Relaxed structures from a DFT study of Cd on Mo's site in MoSe2 (P63/mmc)

They can include metastable forms and reference structures, such as a clean host or a free molecule. Learned potentials proposed many of the starting structures, and made any amorphous part.

A periodic cell (CdMo17Se36, charge +1, net moment 1 μB), relaxed in DD-RSH-CAM:
54
Lattice="9.916 0 0 4.958 8.5875 0 0 0 13.0926" pbc="T T T"
Se 1.829 0.779 1.546
Se 9.847 4.069 1.54
Se 8.276 6.7 1.537
Se 4.987 0.932 1.591
Se 8.223 0.917 1.618
Se 3.232 3.778 1.647
Se 6.591 3.809 1.63
Se 4.946 6.647 1.621
Se 11.551 6.708 1.59
Mo 3.35 1.81 3.252
Mo 6.545 1.898 3.274
Cd 10.058 2.003 3.27
Mo 4.921 4.742 3.26
Mo 8.182 4.909 3.258
Mo 11.504 4.864 3.26
Mo 6.676 7.494 3.261
Mo 9.906 7.633 3.26
Mo 13.187 7.573 3.256
Se 4.959 0.928 4.933
Se 8.203 0.917 4.913
Se 3.23 3.775 4.868
Se 6.59 3.819 4.899
Se 4.942 6.649 4.896
Se 11.556 6.712 4.928
Se 1.822 0.773 4.976
Se 9.856 4.073 4.985
Se 8.281 6.692 4.982
Se 3.304 1.906 8.169
Se 6.61 1.904 8.167
Se 9.917 1.908 8.167
Se 4.951 4.767 8.167
Se 8.256 4.769 8.17
Se 11.568 4.771 8.167
Se 6.606 7.627 8.171
Se 9.916 7.633 8.17
Se 13.22 7.634 8.168
Mo 1.655 0.956 9.805
Mo 4.962 0.958 9.803
Mo 8.269 0.958 9.803
Mo 3.307 3.818 9.805
Mo 6.61 3.818 9.803
Mo 9.918 3.821 9.803
Mo 4.958 6.679 9.805
Mo 8.265 6.681 9.803
Mo 11.573 6.682 9.804
Se 3.305 1.905 11.441
Se 6.611 1.906 11.439
Se 9.916 1.909 11.44
Se 4.953 4.766 11.441
Se 8.257 4.769 11.436
Se 11.567 4.77 11.439
Se 6.606 7.627 11.437
Se 9.917 7.632 11.437
Se 13.219 7.633 11.441

A periodic cell (CdMo17Se36), relaxed in DD-RSH-CAM with forces of up to 0.10 eV/Å left:
54
Lattice="9.916 0 0 4.958 8.5875 0 0 0 13.0926" pbc="T T T"
Se 1.836 0.779 1.54
Se 9.86 4.071 1.544
Se 8.285 6.694 1.538
Se 4.979 0.944 1.609
Se 8.19 0.903 1.581
Se 6.601 3.81 1.631
Se 4.948 6.66 1.627
Se 11.568 6.706 1.605
Se 3.239 3.779 1.66
Mo 3.349 1.807 3.263
Mo 6.563 1.893 3.258
Cd 10.065 2.005 3.259
Mo 4.935 4.751 3.261
Mo 8.179 4.921 3.263
Mo 11.504 4.863 3.264
Mo 6.691 7.48 3.258
Mo 9.91 7.632 3.261
Mo 13.19 7.586 3.257
Se 4.985 0.943 4.913
Se 8.201 0.909 4.929
Se 3.242 3.779 4.866
Se 6.601 3.808 4.891
Se 4.947 6.663 4.891
Se 11.571 6.71 4.915
Se 1.834 0.778 4.978
Se 9.862 4.077 4.987
Se 8.283 6.697 4.984
Se 3.304 1.905 8.166
Se 6.609 1.906 8.166
Se 9.916 1.906 8.165
Se 4.952 4.766 8.166
Se 8.257 4.769 8.168
Se 11.567 4.77 8.165
Se 6.606 7.629 8.171
Se 9.916 7.635 8.169
Se 13.22 7.633 8.165
Mo 1.656 0.955 9.804
Mo 4.961 0.958 9.804
Mo 8.266 0.956 9.803
Mo 3.305 3.816 9.803
Mo 6.609 3.817 9.803
Mo 9.918 3.821 9.801
Mo 4.957 6.678 9.803
Mo 8.264 6.681 9.803
Mo 11.573 6.681 9.803
Se 3.304 1.905 11.441
Se 6.611 1.905 11.441
Se 9.915 1.908 11.441
Se 4.952 4.765 11.44
Se 8.259 4.768 11.435
Se 11.567 4.77 11.439
Se 6.606 7.628 11.438
Se 9.917 7.631 11.437
Se 13.219 7.631 11.44

A periodic cell (CdMo17Se36, charge -1, net moment 1 μB), relaxed in DD-RSH-CAM:
54
Lattice="9.916 0 0 4.958 8.5875 0 0 0 13.0926" pbc="T T T"
Se 1.81 0.826 1.548
Se 9.89 4.027 1.55
Se 4.962 0.943 1.611
Se 8.145 0.884 1.571
Se 4.958 6.686 1.646
Se 8.288 6.699 1.577
Se 11.559 6.697 1.604
Se 3.276 3.799 1.66
Se 6.625 3.809 1.654
Mo 3.364 1.852 3.27
Mo 6.542 1.873 3.27
Cd 9.979 1.956 3.272
Mo 4.952 4.768 3.27
Mo 8.249 4.896 3.271
Mo 11.551 4.863 3.271
Mo 6.689 7.556 3.268
Mo 9.912 7.631 3.269
Mo 13.164 7.586 3.269
Se 4.962 0.942 4.928
Se 3.277 3.799 4.88
Se 6.624 3.809 4.885
Se 4.959 6.687 4.892
Se 11.56 6.697 4.935
Se 1.809 0.826 4.989
Se 8.144 0.885 4.968
Se 9.891 4.03 4.994
Se 8.287 6.7 4.962
Se 3.305 1.908 8.178
Se 6.61 1.907 8.178
Se 9.916 1.908 8.177
Se 4.956 4.77 8.178
Se 8.26 4.77 8.178
Se 11.568 4.771 8.177
Se 6.608 7.632 8.18
Se 9.915 7.636 8.181
Se 13.221 7.635 8.177
Mo 1.657 0.956 9.817
Mo 4.961 0.96 9.817
Mo 8.266 0.957 9.816
Mo 3.307 3.819 9.816
Mo 6.612 3.818 9.816
Mo 9.919 3.822 9.815
Mo 4.96 6.681 9.816
Mo 8.264 6.681 9.816
Mo 11.575 6.682 9.815
Se 3.305 1.908 11.456
Se 6.612 1.907 11.456
Se 9.916 1.909 11.455
Se 4.956 4.769 11.454
Se 8.261 4.769 11.452
Se 11.569 4.771 11.453
Se 6.609 7.631 11.453
Se 9.917 7.632 11.451
Se 13.22 7.633 11.454

A periodic cell (CdMo17Se36, charge -3, net moment 1 μB), relaxed in DD-RSH-CAM with forces of up to 0.13 eV/Å left:
54
Lattice="9.916 0 0 4.958 8.5875 0 0 0 13.0926" pbc="T T T"
Se 1.812 0.855 1.55
Se 9.898 4.002 1.548
Se 8.158 0.899 1.59
Se 4.969 0.953 1.596
Se 8.295 6.697 1.589
Se 11.55 6.705 1.583
Se 3.281 3.819 1.667
Se 6.612 3.832 1.652
Se 4.959 6.729 1.672
Mo 3.397 1.871 3.274
Mo 6.526 1.9 3.268
Cd 9.999 1.965 3.276
Mo 4.95 4.791 3.272
Mo 8.235 4.886 3.271
Mo 11.559 4.897 3.271
Mo 6.726 7.586 3.274
Mo 9.919 7.633 3.271
Mo 13.115 7.595 3.274
Se 4.975 0.952 4.947
Se 3.28 3.822 4.877
Se 6.614 3.831 4.886
Se 4.958 6.726 4.877
Se 1.819 0.851 5.001
Se 8.159 0.897 4.953
Se 9.897 4.002 4.996
Se 8.297 6.694 4.954
Se 11.548 6.701 4.96
Se 3.305 1.908 8.171
Se 6.611 1.906 8.172
Se 9.916 1.909 8.173
Se 4.956 4.773 8.172
Se 8.261 4.77 8.171
Se 11.567 4.77 8.17
Se 6.608 7.632 8.171
Se 9.914 7.636 8.175
Se 13.22 7.637 8.168
Mo 1.66 0.954 9.814
Mo 4.961 0.962 9.817
Mo 8.265 0.957 9.815
Mo 3.306 3.819 9.815
Mo 6.613 3.818 9.815
Mo 9.918 3.825 9.815
Mo 4.96 6.684 9.815
Mo 8.261 6.679 9.815
Mo 11.575 6.68 9.814
Se 3.303 1.907 11.46
Se 6.614 1.905 11.462
Se 9.917 1.908 11.456
Se 4.957 4.771 11.458
Se 8.26 4.769 11.458
Se 11.568 4.77 11.458
Se 6.61 7.633 11.459
Se 9.916 7.63 11.455
Se 13.219 7.636 11.459

A periodic cell (CdMo17Se36, charge -4), relaxed in DD-RSH-CAM:
54
Lattice="9.916 0 0 4.958 8.5875 0 0 0 13.0926" pbc="T T T"
Se 9.903 4.003 1.543
Se 1.785 0.856 1.557
Se 4.966 0.936 1.573
Se 8.141 0.881 1.558
Se 6.617 3.813 1.642
Se 8.277 6.695 1.6
Se 11.562 6.706 1.581
Se 3.275 3.795 1.657
Se 4.959 6.68 1.652
Mo 3.4 1.845 3.264
Mo 6.508 1.878 3.257
Cd 9.942 1.939 3.262
Mo 4.95 4.761 3.262
Mo 8.249 4.864 3.258
Mo 11.561 4.882 3.259
Mo 6.677 7.567 3.267
Mo 9.921 7.638 3.262
Mo 13.153 7.553 3.268
Se 4.974 0.935 4.949
Se 3.272 3.799 4.866
Se 6.622 3.811 4.87
Se 4.959 6.674 4.886
Se 8.28 6.689 4.924
Se 11.558 6.697 4.945
Se 1.795 0.851 4.977
Se 8.144 0.876 4.967
Se 9.901 3.992 4.972
Se 13.221 7.638 8.149
Se 3.306 1.907 8.156
Se 6.614 1.902 8.155
Se 9.919 1.911 8.159
Se 4.96 4.772 8.152
Se 8.26 4.769 8.156
Se 11.569 4.769 8.156
Se 6.607 7.628 8.155
Se 9.917 7.636 8.16
Mo 1.662 0.949 9.799
Mo 4.961 0.961 9.803
Mo 8.267 0.956 9.801
Mo 3.311 3.819 9.802
Mo 6.612 3.814 9.801
Mo 9.917 3.829 9.804
Mo 4.958 6.682 9.802
Mo 8.26 6.679 9.802
Mo 11.577 6.679 9.8
Se 3.304 1.906 11.448
Se 9.92 1.909 11.443
Se 8.257 4.769 11.446
Se 11.571 4.771 11.446
Se 6.609 7.632 11.448
Se 9.919 7.632 11.443
Se 13.219 7.638 11.447
Se 6.616 1.903 11.454
Se 4.961 4.77 11.45

A periodic cell (CdMo17Se36, charge +2), relaxed in DD-RSH-CAM:
54
Lattice="9.916 0 0 4.958 8.5875 0 0 0 13.0926" pbc="T T T"
Se 1.86 0.799 1.541
Se 8.228 0.889 1.602
Se 5.027 0.955 1.624
Se 9.852 4.064 1.552
Se 4.981 6.66 1.623
Se 8.289 6.721 1.557
Se 11.552 6.678 1.603
Se 3.263 3.793 1.656
Se 6.617 3.8 1.656
Mo 13.196 7.596 3.218
Mo 3.353 1.832 3.253
Mo 6.576 1.896 3.329
Cd 10.066 2.005 3.269
Mo 4.948 4.758 3.273
Mo 8.208 4.916 3.267
Mo 11.529 4.857 3.287
Mo 6.702 7.509 3.281
Mo 9.927 7.643 3.273
Se 4.941 0.945 4.939
Se 8.196 0.944 4.945
Se 3.26 3.793 4.885
Se 6.615 3.842 4.924
Se 4.947 6.68 4.892
Se 11.599 6.741 4.925
Se 1.816 0.778 4.987
Se 9.891 4.084 5.003
Se 8.309 6.689 4.989
Se 3.318 1.914 8.189
Se 6.625 1.905 8.181
Se 9.928 1.912 8.186
Se 4.962 4.777 8.186
Se 8.271 4.777 8.188
Se 11.58 4.779 8.185
Se 6.617 7.633 8.19
Se 9.927 7.64 8.188
Se 13.234 7.641 8.187
Mo 1.669 0.967 9.822
Mo 4.979 0.965 9.82
Mo 8.277 0.963 9.819
Mo 3.318 3.825 9.82
Mo 6.624 3.825 9.811
Mo 9.934 3.828 9.816
Mo 4.971 6.69 9.826
Mo 8.277 6.688 9.818
Mo 11.587 6.695 9.819
Se 8.267 4.776 11.447
Se 11.58 4.779 11.449
Se 6.62 7.636 11.449
Se 9.927 7.639 11.45
Se 3.318 1.913 11.454
Se 6.625 1.915 11.45
Se 9.925 1.917 11.452
Se 4.967 4.772 11.451
Se 13.226 7.647 11.457

A periodic cell (CdMo17Se36, charge +2), relaxed in DD-RSH-CAM with forces of up to 0.14 eV/Å left:
54
Lattice="9.916 0 0 4.958 8.5875 0 0 0 13.0926" pbc="T T T"
Se 1.848 0.793 1.562
Se 5.01 0.935 1.596
Se 8.222 0.918 1.621
Se 6.611 3.821 1.645
Se 9.874 4.083 1.556
Se 4.963 6.654 1.636
Se 8.3 6.707 1.555
Se 11.572 6.722 1.602
Se 3.252 3.789 1.663
Mo 3.374 1.819 3.263
Mo 6.558 1.903 3.281
Cd 10.056 2.002 3.264
Mo 4.943 4.756 3.273
Mo 8.202 4.913 3.272
Mo 11.527 4.88 3.278
Mo 6.692 7.51 3.269
Mo 9.931 7.648 3.273
Mo 13.203 7.579 3.276
Se 8.219 0.92 4.915
Se 3.252 3.786 4.877
Se 6.608 3.829 4.909
Se 4.964 6.658 4.909
Se 11.572 6.725 4.948
Se 1.838 0.797 4.978
Se 4.978 0.935 4.951
Se 9.879 4.075 4.992
Se 8.296 6.708 4.988
Se 3.315 1.914 8.189
Se 6.622 1.916 8.187
Se 9.929 1.917 8.187
Se 4.964 4.776 8.186
Se 8.27 4.778 8.19
Se 11.579 4.779 8.187
Se 6.618 7.638 8.19
Se 9.927 7.641 8.191
Se 13.233 7.642 8.188
Mo 1.669 0.963 9.82
Mo 4.974 0.966 9.819
Mo 8.283 0.968 9.819
Mo 3.32 3.827 9.82
Mo 6.623 3.827 9.818
Mo 9.93 3.829 9.819
Mo 4.971 6.687 9.819
Mo 8.277 6.69 9.819
Mo 11.587 6.689 9.819
Se 6.623 1.913 11.449
Se 8.27 4.775 11.448
Se 6.619 7.635 11.449
Se 9.929 7.638 11.447
Se 13.234 7.638 11.449
Se 3.317 1.911 11.451
Se 9.929 1.915 11.453
Se 4.967 4.773 11.451
Se 11.58 4.776 11.451

A periodic cell (CdMo17Se36, charge -2), relaxed in DD-RSH-CAM:
54
Lattice="9.916 0 0 4.958 8.5875 0 0 0 13.0926" pbc="T T T"
Se 1.802 0.835 1.565
Se 8.104 0.851 1.565
Se 4.944 0.954 1.627
Se 3.311 3.826 1.649
Se 6.63 3.816 1.649
Se 9.899 3.996 1.579
Se 8.3 6.691 1.579
Se 11.548 6.673 1.595
Se 4.963 6.719 1.658
Mo 3.354 1.912 3.268
Mo 6.533 1.897 3.271
Cd 9.927 1.912 3.272
Mo 4.973 4.79 3.269
Mo 11.588 4.848 3.269
Mo 8.255 4.889 3.269
Mo 6.731 7.562 3.269
Mo 9.911 7.612 3.269
Mo 13.131 7.562 3.268
Se 4.943 0.952 4.911
Se 3.31 3.827 4.889
Se 6.63 3.816 4.89
Se 4.964 6.719 4.881
Se 11.548 6.671 4.942
Se 1.802 0.833 4.97
Se 8.103 0.85 4.975
Se 9.899 3.998 4.966
Se 8.3 6.69 4.958
Se 3.306 1.91 8.176
Se 6.611 1.907 8.175
Se 9.916 1.908 8.177
Se 4.959 4.772 8.176
Se 8.263 4.771 8.176
Se 11.568 4.77 8.174
Se 6.61 7.633 8.177
Se 9.917 7.637 8.179
Se 13.22 7.635 8.174
Mo 1.659 0.957 9.817
Mo 4.961 0.962 9.818
Mo 8.264 0.956 9.816
Mo 3.308 3.82 9.816
Mo 6.615 3.819 9.816
Mo 9.92 3.824 9.816
Mo 4.961 6.684 9.816
Mo 8.265 6.682 9.816
Mo 11.575 6.681 9.816
Se 3.304 1.909 11.459
Se 6.612 1.907 11.46
Se 9.916 1.909 11.455
Se 4.959 4.771 11.456
Se 8.263 4.77 11.456
Se 11.569 4.77 11.456
Se 6.611 7.634 11.457
Se 9.919 7.633 11.454
Se 13.221 7.635 11.457

A periodic cell (CdMo17Se36, charge -2), relaxed in DD-RSH-CAM:
54
Lattice="9.916 0 0 4.958 8.5875 0 0 0 13.0926" pbc="T T T"
Se 1.811 0.844 1.547
Se 9.9 4.014 1.546
Se 4.963 0.94 1.6
Se 8.152 0.889 1.59
Se 8.287 6.693 1.58
Se 11.553 6.697 1.601
Se 3.275 3.801 1.667
Se 6.621 3.809 1.653
Se 4.952 6.697 1.656
Mo 3.377 1.841 3.27
Mo 6.533 1.875 3.268
Cd 9.983 1.953 3.271
Mo 4.955 4.769 3.269
Mo 8.241 4.886 3.27
Mo 11.543 4.869 3.269
Mo 6.703 7.556 3.269
Mo 9.912 7.635 3.269
Mo 13.147 7.581 3.271
Se 4.967 0.939 4.938
Se 3.275 3.802 4.872
Se 6.621 3.808 4.884
Se 4.953 6.696 4.884
Se 11.552 6.694 4.938
Se 1.813 0.843 4.992
Se 8.152 0.887 4.95
Se 9.899 4.014 4.994
Se 8.288 6.692 4.958
Se 3.305 1.908 8.176
Se 6.61 1.907 8.175
Se 9.916 1.908 8.177
Se 4.956 4.771 8.175
Se 8.261 4.77 8.176
Se 11.568 4.771 8.174
Se 6.608 7.633 8.177
Se 9.915 7.636 8.179
Se 13.22 7.635 8.173
Mo 1.658 0.955 9.816
Mo 4.961 0.96 9.817
Mo 8.265 0.956 9.816
Mo 3.307 3.819 9.816
Mo 6.612 3.818 9.816
Mo 9.919 3.823 9.816
Mo 4.959 6.682 9.816
Mo 8.263 6.681 9.816
Mo 11.574 6.681 9.815
Se 3.304 1.907 11.459
Se 6.612 1.906 11.459
Se 9.916 1.908 11.456
Se 4.957 4.769 11.457
Se 8.261 4.769 11.455
Se 11.569 4.77 11.457
Se 6.609 7.632 11.457
Se 9.917 7.632 11.454
Se 13.22 7.634 11.457

A periodic cell (CdMo17Se36, net moment 2 μB), relaxed in DD-RSH-CAM:
54
Lattice="9.916 0 0 4.958 8.5875 0 0 0 13.0926" pbc="T T T"
Se 1.81 0.816 1.557
Se 4.961 0.934 1.595
Se 8.166 0.89 1.617
Se 9.883 4.035 1.554
Se 4.963 6.678 1.639
Se 8.292 6.702 1.571
Se 11.542 6.695 1.584
Se 3.277 3.803 1.657
Se 6.621 3.814 1.651
Mo 3.368 1.859 3.267
Mo 6.533 1.886 3.273
Cd 10.006 1.978 3.272
Mo 4.95 4.766 3.269
Mo 8.237 4.901 3.271
Mo 11.555 4.866 3.271
Mo 6.694 7.539 3.27
Mo 9.913 7.633 3.269
Mo 13.162 7.563 3.263
Se 4.954 0.931 4.945
Se 8.162 0.893 4.926
Se 3.277 3.801 4.882
Se 6.62 3.816 4.893
Se 4.96 6.681 4.895
Se 1.808 0.813 4.979
Se 9.886 4.04 4.988
Se 8.294 6.7 4.968
Se 11.551 6.703 4.952
Se 3.304 1.908 8.18
Se 6.61 1.907 8.18
Se 9.916 1.908 8.178
Se 4.955 4.769 8.178
Se 8.259 4.77 8.181
Se 11.568 4.77 8.179
Se 6.607 7.63 8.182
Se 9.915 7.635 8.182
Se 13.221 7.633 8.18
Mo 1.655 0.957 9.817
Mo 4.961 0.959 9.817
Mo 8.268 0.958 9.816
Mo 3.308 3.819 9.816
Mo 6.611 3.819 9.816
Mo 9.918 3.82 9.815
Mo 4.96 6.68 9.817
Mo 8.264 6.681 9.816
Mo 11.573 6.681 9.816
Se 9.916 7.632 11.45
Se 3.304 1.908 11.454
Se 6.611 1.907 11.453
Se 9.916 1.909 11.454
Se 4.956 4.768 11.454
Se 8.259 4.769 11.45
Se 11.568 4.769 11.451
Se 6.608 7.63 11.451
Se 13.22 7.633 11.452

A periodic cell (CdMo17Se36, charge -1, net moment 3 μB), relaxed in DD-RSH-CAM:
54
Lattice="9.916 0 0 4.958 8.5875 0 0 0 13.0926" pbc="T T T"
Se 1.805 0.841 1.542
Se 9.891 4.011 1.546
Se 4.975 0.944 1.613
Se 8.153 0.881 1.564
Se 4.959 6.687 1.649
Se 8.282 6.695 1.598
Se 11.557 6.693 1.608
Se 3.279 3.805 1.656
Se 6.623 3.809 1.655
Mo 3.362 1.856 3.265
Mo 6.549 1.874 3.277
Cd 9.969 1.95 3.271
Mo 4.949 4.764 3.27
Mo 8.257 4.861 3.271
Mo 11.551 4.851 3.273
Mo 6.682 7.582 3.269
Mo 9.918 7.636 3.27
Mo 13.159 7.595 3.263
Se 4.96 0.942 4.928
Se 3.28 3.801 4.882
Se 6.62 3.814 4.891
Se 4.956 6.691 4.885
Se 8.284 6.693 4.942
Se 11.565 6.702 4.929
Se 1.797 0.839 4.99
Se 8.146 0.889 4.977
Se 9.897 4.017 5
Se 3.305 1.908 8.178
Se 6.61 1.906 8.177
Se 9.916 1.908 8.178
Se 4.956 4.771 8.177
Se 8.261 4.771 8.177
Se 11.568 4.771 8.177
Se 6.608 7.632 8.178
Se 9.915 7.634 8.18
Se 13.221 7.634 8.177
Mo 1.658 0.956 9.816
Mo 4.962 0.959 9.816
Mo 8.267 0.958 9.816
Mo 3.308 3.819 9.816
Mo 6.613 3.819 9.815
Mo 9.919 3.823 9.815
Mo 4.96 6.682 9.817
Mo 8.264 6.681 9.816
Mo 11.574 6.682 9.815
Se 3.305 1.907 11.456
Se 6.612 1.907 11.455
Se 9.916 1.909 11.454
Se 4.957 4.768 11.454
Se 8.261 4.769 11.453
Se 11.569 4.771 11.454
Se 6.609 7.632 11.455
Se 9.916 7.632 11.452
Se 13.22 7.634 11.455

A periodic cell (CdMo17Se36, charge -1, atomic moments summing to 0.9 μB), relaxed in r2SCAN+rVV10:
54
Lattice="9.916 0 0 4.958 8.5875 0 0 0 13.0926" pbc="T T T"
Se 1.795 0.838 1.536
Se 9.894 4.01 1.537
Se 4.961 0.947 1.593
Se 8.153 0.889 1.556
Se 3.281 3.803 1.637
Se 6.625 3.811 1.63
Se 4.96 6.687 1.623
Se 8.287 6.698 1.561
Se 11.563 6.694 1.587
Mo 3.358 1.859 3.27
Mo 6.548 1.878 3.27
Cd 9.974 1.954 3.271
Mo 4.955 4.772 3.27
Mo 8.246 4.891 3.271
Mo 11.555 4.855 3.271
Mo 6.688 7.555 3.268
Mo 9.916 7.635 3.27
Mo 13.169 7.583 3.269
Se 4.962 0.946 4.947
Se 3.281 3.803 4.904
Se 6.624 3.81 4.91
Se 4.96 6.688 4.916
Se 1.794 0.837 5.002
Se 8.154 0.889 4.982
Se 9.894 4.012 5.007
Se 8.287 6.698 4.978
Se 11.564 6.694 4.952
Se 3.305 1.908 8.158
Se 6.609 1.907 8.157
Se 9.916 1.908 8.155
Se 4.955 4.769 8.155
Se 8.259 4.77 8.158
Se 11.569 4.771 8.156
Se 6.607 7.631 8.159
Se 9.915 7.635 8.159
Se 13.221 7.634 8.155
Mo 1.656 0.955 9.817
Mo 4.96 0.959 9.817
Mo 8.265 0.956 9.816
Mo 3.307 3.818 9.816
Mo 6.61 3.818 9.816
Mo 9.918 3.822 9.815
Mo 4.958 6.679 9.816
Mo 8.263 6.681 9.816
Mo 11.574 6.681 9.815
Se 3.304 1.907 11.477
Se 6.611 1.906 11.477
Se 9.915 1.909 11.476
Se 4.956 4.768 11.477
Se 8.259 4.769 11.473
Se 11.569 4.77 11.474
Se 6.608 7.63 11.474
Se 9.917 7.631 11.473
Se 13.221 7.633 11.475
